Simulation summary

- CdS [P63mc, No. 186], neutral Cd interstitial, 32-atom cell: r²SCAN max. displacement of host atoms 0.323 Å
- Ti2CoGa3 [P63/mmc, No. 194]: r²SCAN net magnetization 0.45 Bohr magnetons per atom
- HfAlC2 [P4/mmm, No. 123]: HSE12s N(E) within ~0.4 eV of EF 0.463 states/eV per atom
- In3Se2S [P3m1, No. 156], neutral Se monovacancy (site 1 of 4), 48-atom cell: B3PW91 calculated widest gap in the density of states around EF 1.296 eV, calculated gap between the highest occupied and lowest unoccupied levels 1.296 eV
- Mn2GeI6 [P-31m, No. 162]: rVV10 (remark: not the ground state; doubtful) directionally averaged hole effective mass (harmonic mean) 0.619 m_0
- TiNb2Mo (1 1 0) [F-43m, No. 216], 6.8 Å film: mBEEF N(E) within ~0.2 eV of EF 1.392 states/eV per atom
- In2Ga2Al3N7 [R3m, No. 160]: DD-RSH-CAM calculated widest gap in the density of states around EF 2.292 eV, calculated gap between the highest occupied and lowest unoccupied levels 2.292 eV
- BiVO4 [Pbcn], (010) surface, 11.9 Å film: DFT-LDA (remark: doubtful: it includes the strain energy of another functional's geometry) surface energy per unit area 0.47 J/m²
- Mn3FeC4 [Pmm2, No. 25]: HSE (remark: doubtful: the cell isn't fully relaxed) volume per atom 10.8 Å3/atom
- Cs4Ag2PBi [Amm2], neutral Bi vacancy, 32-atom cell: r²SCAN average outward displacement of the defect's nearest neighbors -0.359 Å, max. displacement of host atoms 0.539 Å
- CdHg4SeTe4 [P1, No. 1]: PET-MAD-S 1.6 (machine-learned potential) formation energy from the elements -0.30 eV/atom
- In2PSb [C2], (100) surface, 17.5 Å film: DFT-LDA E_vac − E_VBM 4.87 eV
- CoPt2Pd (1 1 0) [P4/mmm, No. 123], 3.8 Å film: r²SCAN (remark: doubtful) spin polarization near EF -47.17 %
- YScAl2N4 [R3m, No. 160], Pb on the Y site, 1 in 4: r²SCAN substitution energy E_sub 6.16 eV
- SrCaPt2SiGe5 [Amm2]: LAK (remark: doubtful: it includes the strain energy of another functional's geometry) formation energy from the elements -0.53 eV/atom
- In2GaNSb2 (11-20) [P3m1, No. 156], 10.3 Å film: MACE-MPA-0 (machine-learned potential) surface energy per unit area 0.12 J/m²
- BaB2HfO6 [R-3, No. 148]: HSE calculated widest gap in the density of states around EF 6.555 eV, calculated gap between the highest occupied and lowest unoccupied levels 6.555 eV
- Cd8Se3Te5 [Cm, No. 8], neutral Te monovacancy (site 1 of 3), 32-atom cell, from the pure elements: PET-OMat-S (machine-learned potential) E_f 2.29 eV
- ZrPt5As [P4/mmm, No. 123], Ga on the As site, 1 in 4: HSE N(E) within ~0.4 eV of EF 0.270 states/eV per atom
- RbIn4I5, (100) film, about 11 Å thick ({310} on the underlying cubic axes): DFT-LDA CBM depth below vacuum 2.89 eV
- PtAu5 (0 1 0) [Cmmm, No. 65], 6.0 Å film: r²SCAN surface energy per unit area 1.15 J/m²
- KNa2Ag3P2 [R-3m, No. 166], neutral Na-on-K antisite, 32-atom cell, from the pure elements: PET-OMAD-S+D3(BJ) (machine-learned potential) E_f 0.52 eV
- A15 Nb3Pt [Pm-3n], Mo substituting for Pt, 1 in 8: BEEF-vdW N(E) within ~0.4 eV of EF 1.019 states/eV per atom
- columbite-type SnO2, Ru on the Sn site, 1 in 8: GGA-PBEsol cell spin magnetic moment 2.031 Bohr magnetons
- AlSiO3 (10-10) [P-31m, No. 162], 12.3 Å film: GGA-PBEsol surface energy per unit area 1.47 J/m²
- VCr4Al [P4/mmm, No. 123]: SevenNet-l3i5 (machine-learned potential) volume per atom 12.6 Å3/atom
- Ga2O3 [Pbcn], (100) surface, 3.7 Å film: r²SCAN E_vac − E_VBM 6.84 eV
- CaSb (10-10) [P63/mmc, No. 194], 4.1 Å film: r²SCAN (remark: doubtful: the cells may differ in a second way, such as a distortion that only some of them made, so their differences needn't come from the stated change) surface energy per unit area 0.58 J/m²
- Cs3Ag2Cl3IBr [I-4m2, No. 119]: r²SCAN volume per atom 39.2 Å3/atom
- VNi3 [Pmmn, No. 59]: r²SCAN volume per atom 10.9 Å3/atom; vs experiment: VNi3 (I4/mmm): volume 11.14 Å³/atom (diffraction)
- Ti3Rh4Au [R-3m, No. 166]: GGA-PBEsol volume per atom 14.6 Å3/atom
- Mg3Cd2HgTe6 [P3m1, No. 156], neutral Hg monovacancy, 48-atom cell, from the pure elements: HSE (remark: doubtful: it includes the strain energy of another functional's geometry) E_f 2.82 eV